Measurements on In2S3 (tetragonal defect spinel, I41/amd) find a highest zone-centre phonon of 367 cm⁻¹ (Raman scattering). With PBE+D3(BJ), we obtain for In2S3 (R-3m) (remark: without LO-TO splitting) a highest optical phonon frequency at Γ of 288 cm⁻¹.
In the lab, In2O3 (Ia-3) shows a formation enthalpy of -930.9 kJ/mol (298 K). Calculations on indium oxide (In2O3) (Pnma, #62) with SevenNet-0 (machine-learned potential) yield a formation enthalpy of -1.4 eV/atom.
With MACE-MPA-0 (machine-learned potential), we obtain for ScInGa2O6 (R3) a volume per atom of 11 Å³ per atom.
With PET-OMat-S (machine-learned potential), we obtain for CoAl5 (P2/m, #10) an isotropic shear modulus μ (Hill approximation) of 43.85 GPa and a Young's modulus (Voigt–Reuss–Hill average) of 114.7 GPa.
With optB88-vdW, we obtain for Sc2AsPO8 (I-4m2) (+3% uniaxial strain along [100], other dimensions held) a harmonic mean of the directional hole effective masses of 3.024 m₀.
Calculations on pyrochlore yttrium hafnate ((001) plane strained biaxially by -3%) with HSE06@PBE yield a computed min. direct gap of 4.631 eV.
In experiments on KLaTiO4 (P4/nmm), the band gap is 4.09 eV (powder). With GW (G0W0 from PBEsol), we obtain for KLaTiO4 (I4mm, #107) a computed energy gap of 3.9 eV.
Measurements on LiAg2Al (Fm-3m) find a volume of 15.74 Å³/atom (diffraction). With BLYP, we obtain for LiAg2Al (P4/mmm, #123) a volume per atom of 17 Å³ per atom.
Calculations on a sheet of SnS2 with r2SCAN meta-GGA (remark: without LO-TO splitting) yield a highest optical phonon frequency at Γ of 368 cm⁻¹.
With DFT-LDA, we obtain for sinoite (disilicon dinitride oxide) ((001) plane strained biaxially by +2%) (remark: without LO-TO splitting) a highest optical phonon frequency at Γ of 1037 cm⁻¹.
Calculations on WReS2Se2 (P3m1, #156) with DFT-LDA yield a mean density of states in a window of roughly ±0.2 eV centred on EF of 0.607 states/eV per atom.
With DFT (PBEsol), we obtain for MgGeN2 (P3m1) (-0.75% biaxial strain in the (0001) plane) (remark: doubtful) a shortest N nearest-neighbour distance of 1.772 Å.
Calculations on RbCdSb (P4/nmm, #129) ((001) plane strained biaxially by +2.4%) with DFT (PBEsol) (remark: doubtful) yield an E_strained − E_unstrained of 4.847 meV per atom.
With MACE-MPA-0 (machine-learned potential), we obtain for LiIn2Sn (Fm-3m, #225) a volume per atom of 26 Å³ per atom.
Calculations on Hf3ZrO8 (P1) (+1.5% biaxial strain in the (001) plane, other dimensions held) with HSE06@PBE yield a computed min. direct gap of 6.280 eV.
Calculations on GaSc3O6 (R3, #146) with DFT (PBEsol) yield a CBM effective mass of 1.74 m₀.
Calculations on GaVS4 (Cmmm, #65) (under an applied pressure of 5 GPa) with DFT (PBEsol) (remark: doubtful) yield a shortest Ga nearest-neighbour distance of 2.321 Å.
With DFT (PBE), we obtain for CoAuAl (P3m1, #156) a mean density of states in a window of roughly ±0.2 eV centred on EF of 0.699 states/eV per atom, a mean carrier speed at the Fermi energy of 3.356 10⁵ m/s, a spin polarisation near the Fermi level of -36.17 % and a highest spin magnetic moment among all atomic sites of 0.962 Bohr magnetons.
Calculations on Ta3WS8 (Imm2, #44) (+2.4% (010) biaxial strain, out-of-plane dimension fixed) with PBE+D3(BJ) (remark: doubtful) yield a mean density of states in a window of roughly ±0.4 eV centred on EF of 0.515 states/eV per atom.
Calculations on MgCdZn2S4 (P3m1) with PBEsol+D3(BJ) yield a CBM effective mass of 0.17 m₀.
With rev-vdW-DF2, we obtain for SrAg2ZrSn2 (R3m, #160) ((0001) plane strained biaxially by +1.6%) a volume per atom of 26 Å³ per atom.
With DFT (PBE), we obtain for Hf3ZrS8 (P-4m2, #115) a CBM effective mass of 0.50 m₀.
With r2SCAN meta-GGA, we obtain for KRbAl2Ge2O8 (P3) (+3% biaxial strain in the (0001) plane, other dimensions held) an E_strained − E_unstrained of 9.628 meV per atom and a half-trace of the in-plane stress tensor (compression negative) of 3.363 GPa.
Calculations on CaAl2TiO6 (I-42m) (on the lattice of SrAl2TiO6) with DFT (PBE) yield an avg. NN distance rNN of 1.969 Å and a mean bond length between the Ca site and its 20 nearest neighbours of 2.881 Å.
With HSE06 hybrid DFT, we obtain for In6PAs5 (P3m1) (-2.4% biaxial strain in the (0001) plane) a computed min. direct gap of 0.565 eV.
Calculations on boron phosphate (BPO4) (I-4, #82) (under an applied pressure of 15 GPa) with DFT (PBE) yield a ΔH relative to P3121 of 18.10 meV per atom.
Measurements on GaP (F-43m) find a band gap of 2.26 eV (300 K). Calculations on zinc-blende GaP (F-43m) with GW (G0W0 from PBE) yield a computed energy gap of 2.1 eV.
Calculations on ScInN2 (R-3m) (+1.5% uniaxial strain along [0001], other dimensions held) with PBEsol0 yield a computed min. direct gap of 3.921 eV.
With DFT (PBEsol), we obtain for KCu3MnS4 (P-43m) a mean density of states in a window of roughly ±0.2 eV centred on EF of 0.586 states/eV per atom, a spin polarisation near the Fermi level of 100 % and a highest spin magnetic moment among all atomic sites of 2.566 Bohr magnetons.
Calculations on MnSe (R-3m) (+2% biaxial strain in the (0001) plane) with PBEsol+U yield a highest spin magnetic moment among all atomic sites of 4.502 Bohr magnetons.
Calculations on Y2ScInN4 (Pmmm, #47) (+6.75% [100]/[010] shear strain) with DFT-LDA yield a harmonic mean of the directional hole effective masses of 0.304 m₀, an E_strained − E_unstrained of 24.26 meV per atom and a shear stress σs of 8.943 GPa.
Calculations on Zr2SiGeO8 (I-4) with rigid-ion Morse (force field) yield a volume per atom of 10 Å³ per atom.